{"formula": "tetragonal intermetallic ZrIr2Pt", "sg": "P4/mmm, #123", "xc": "HSE12s", "density of states within about 0.2 eV of the Fermi level [states/eV per atom]": 0.305, "mean Fermi velocity [10⁵ m/s]": 7.631, "shear modulus (Hill average) [GPa]": 182.8, "Young's modulus (Hill average) [GPa]": 453.8, "elastic constant C11 [GPa]": 489.3, "elastic constant C12 [GPa]": 180.1}
{"formula": "orthorhombic Au2Tl2Se3S", "sg": "Amm2, #38", "xc": "WC", "density of states within about 0.2 eV of the Fermi level [states/eV per atom]": 0.089}
{"formula": "tetragonal intermetallic Ti2TaCu", "sg": "P4/mmm, #123", "xc": "optB88-vdW", "density of states within about 0.2 eV of the Fermi level [states/eV per atom]": 1.269, "mean Fermi velocity [10⁵ m/s]": 3.066}
{"formula": "TaRuN", "sg": "P4/nmm", "xc": "DFT (LDA)", "density of states within about 0.2 eV of the Fermi level [states/eV per atom]": 0.702}
{"formula": "cubic intermetallic Nb3Ir", "sg": "Pm-3n, #223", "case": "(001) biaxial strain, ε = +0.5%", "xc": "vdW-DF3-opt1", "density of states within about 0.2 eV of the Fermi level [states/eV per atom]": 0.706, "energy relative to the unstrained cell [meV/atom]": 1.060, "mean in-plane stress, positive in tension [GPa]": 2.445}
{"formula": "orthorhombic ScSi (scandium silicide)", "sg": "Pnma, #62", "case": "using the TiSi cell parameters", "xc": "hybrid DFT (HSE06)", "density of states within about 0.2 eV of the Fermi level [states/eV per atom]": 0.402}
{"formula": "RuRhAl", "sg": "Cmcm", "case": "on the lattice of RuCoAl", "xc": "DFT (r2SCAN)", "density of states within about 0.2 eV of the Fermi level [states/eV per atom]": 0.998}
{"formula": "trigonal BaAl2SiSn", "sg": "P3m1, #156", "xc": "N12", "density of states within about 0.2 eV of the Fermi level [states/eV per atom]": 0.300}
{"formula": "Bi3PS2", "sg": "Immm", "xc": "DFT (r2SCAN)", "density of states within about 0.2 eV of the Fermi level [states/eV per atom]": 0.422}
{"formula": "monoclinic ZnSbAs2", "sg": "Cm, #8", "case": "using the SnSbAs2 cell parameters", "xc": "SG4", "remark": "doubtful: a control may not isolate what it is meant to, or may not be quite as described", "density of states within about 0.2 eV of the Fermi level [states/eV per atom]": 0.476, "mean Fermi velocity [10⁵ m/s]": 6.243}
{"formula": "rhombohedral intermetallic IrPt3Rh4", "sg": "R-3m, #166", "case": "under 4.5 GPa", "xc": "HSE03", "density of states within about 0.2 eV of the Fermi level [states/eV per atom]": 1.230}
{"formula": "monoclinic intermetallic MoAg", "sg": "P2_1/m, #11", "xc": "hybrid DFT (HSE06)", "density of states within about 0.2 eV of the Fermi level [states/eV per atom]": 0.372}
{"formula": "AlB2-type CrB2", "case": "(11-20) biaxial strain, ε = +2.25%", "xc": "DFT (r2SCAN)", "density of states within about 0.2 eV of the Fermi level [states/eV per atom]": 0.380, "mean Fermi velocity [10⁵ m/s]": 3.381, "spin polarisation near the Fermi level [%]": 63.95, "largest spin moment on one atom [μB]": 2.175, "energy relative to the unstrained cell [meV/atom]": 12.95, "mean in-plane stress, positive in tension [GPa]": 11.43, "experiment": "CrB2 (P6/mmm): ordered moment = 0.5 μB (for Cr, in a cycloidal order, by neutron scattering, on a very thin sample)"}
{"formula": "cubic Mn3Si (manganese silicide)", "sg": "Pm-3n, #223", "xc": "PBEsol+SOC", "density of states within about 0.2 eV of the Fermi level [states/eV per atom]": 1.401, "largest spin moment on one atom [μB]": 0.545, "largest orbital moment on one atom, in size [μB]": 0.010, "experiment": "Mn3Si (D0_3, Fm-3m): ordered moment = 1.72 μB (for Mn, 4.2 K, C site)"}
{"formula": "NbAuAl2", "sg": "P4/mmm", "case": "+1% biaxial strain in the (100) plane", "xc": "optB88-vdW", "density of states within about 0.2 eV of the Fermi level [states/eV per atom]": 0.337, "mean Fermi velocity [10⁵ m/s]": 4.831, "energy relative to the unstrained cell [meV/atom]": 1.986, "mean in-plane stress, positive in tension [GPa]": 1.969}
{"formula": "trigonal intermetallic CoAu2AgIn", "sg": "P3m1, #156", "xc": "TM", "density of states within about 0.2 eV of the Fermi level [states/eV per atom]": 0.560, "spin polarisation near the Fermi level [%]": -43.04, "largest spin moment on one atom [μB]": 1.776}
{"formula": "tetragonal intermetallic Ca2AuPd", "sg": "P4/mmm, #123", "xc": "WC", "density of states within about 0.2 eV of the Fermi level [states/eV per atom]": 0.447, "mean Fermi velocity [10⁵ m/s]": 6.700}
{"formula": "tetragonal Hf2SnSb3 (hafnium tin antimonide)", "sg": "P-4m2, #115", "xc": "DFT (PBEsol)", "density of states within about 0.2 eV of the Fermi level [states/eV per atom]": 0.348, "shear modulus (Hill average) [GPa]": 51.24, "Young's modulus (Hill average) [GPa]": 130.7, "elastic constant C11 [GPa]": 150.3, "elastic constant C12 [GPa]": 88.54, "elastic constant C13 [GPa]": 48.24}
{"formula": "tetragonal intermetallic TiCu2Al", "sg": "P4/mmm, #123", "xc": "SG4", "density of states within about 0.2 eV of the Fermi level [states/eV per atom]": 0.830, "mean Fermi velocity [10⁵ m/s]": 3.366}
{"formula": "trigonal intermetallic Ba2Rh", "sg": "P-3m1, #164", "case": "using the Ba2Au cell parameters", "xc": "DFT (PBEsol)", "density of states within about 0.2 eV of the Fermi level [states/eV per atom]": 0.765, "mean Fermi velocity [10⁵ m/s]": 3.931, "Drude plasma energy (mean over directions) [eV]": 2.750, "Drude plasma energy (in the basal plane) [eV]": 2.778, "Drude plasma energy (along c) [eV]": 2.692, "resistivity times mean free path, ρλ (mean over directions) [10⁻¹⁶ Ω m²]": 27.35}
{"formula": "tetragonal GaMn3", "case": "uniaxial strain ∥ [001]: +1%", "xc": "optB88-vdW", "density of states within about 0.2 eV of the Fermi level [states/eV per atom]": 0.794, "mean Fermi velocity [10⁵ m/s]": 2.835, "spin polarisation near the Fermi level [%]": -55.49, "largest spin moment on one atom [μB]": 2.932, "experiment": "unstrained GaMn3 (D0_22, I4/mmm): ordered moment = 3.29 μB (for Mn, 2b site, total magnitude, tilted 21 deg from c-axis, neutron diffraction)"}
{"formula": "trigonal Ni2AlSi2 (nickel aluminum silicide)", "sg": "P-3m1, #164", "xc": "r2SCAN+rVV10", "density of states within about 0.2 eV of the Fermi level [states/eV per atom]": 0.243}
{"formula": "tetragonal intermetallic MoIrPt", "sg": "I4mm, #107", "xc": "hybrid DFT (HSE06)", "density of states within about 0.2 eV of the Fermi level [states/eV per atom]": 0.546, "mean Fermi velocity [10⁵ m/s]": 6.532}
{"formula": "HfTiTe6", "sg": "Pm", "xc": "HSE06+D3(BJ)", "density of states within about 0.2 eV of the Fermi level [states/eV per atom]": 0.202}
{"formula": "Nb3W2", "sg": "R-3m", "xc": "DFT (LDA)", "density of states within about 0.2 eV of the Fermi level [states/eV per atom]": 0.688}
{"formula": "tetragonal LaC2", "sg": "I4/mmm, #139", "xc": "LDA+U", "density of states within about 0.2 eV of the Fermi level [states/eV per atom]": 0.330, "mean Fermi velocity [10⁵ m/s]": 7.396}
{"formula": "trigonal V2SSe2Te", "sg": "P3m1, #156", "xc": "r2SCAN+rVV10+SOC", "density of states within about 0.2 eV of the Fermi level [states/eV per atom]": 0.561, "largest spin moment on one atom [μB]": 1.451, "largest orbital moment on one atom, in size [μB]": 0.028}
{"formula": "tetragonal intermetallic Sc3Au2Pt", "sg": "P4/mmm, #123", "xc": "DFT (LDA)", "density of states within about 0.2 eV of the Fermi level [states/eV per atom]": 0.743}
{"formula": "Mg3VRh4", "sg": "P4/mmm", "xc": "MS1", "density of states within about 0.2 eV of the Fermi level [states/eV per atom]": 0.291}
{"formula": "trigonal Al4N3P", "sg": "P3m1, #156", "case": "using the Ga4N3P cell parameters", "xc": "DFT (PBEsol)", "density of states within about 0.2 eV of the Fermi level [states/eV per atom]": 0.060}
{"formula": "MgAg2Cu", "sg": "I4/mmm", "case": "+2.4% biaxial strain in the (110) plane, other dimensions held", "xc": "HSE12s", "density of states within about 0.2 eV of the Fermi level [states/eV per atom]": 0.259, "mean Fermi velocity [10⁵ m/s]": 14.56, "energy relative to the unstrained cell [meV/atom]": 10.01, "mean in-plane stress, positive in tension [GPa]": 3.716}
{"formula": "orthorhombic TaNb4N5 (tantalum niobium nitride)", "sg": "Amm2, #38", "xc": "DFT (PBEsol)", "density of states within about 0.2 eV of the Fermi level [states/eV per atom]": 0.110, "shear modulus (Hill average) [GPa]": 232.7, "Young's modulus (Hill average) [GPa]": 569.2, "Poisson's ratio (Hill average)": 0.223, "longitudinal speed of sound in a polycrystal [km/s]": 8.202, "transverse speed of sound in a polycrystal [km/s]": 4.896}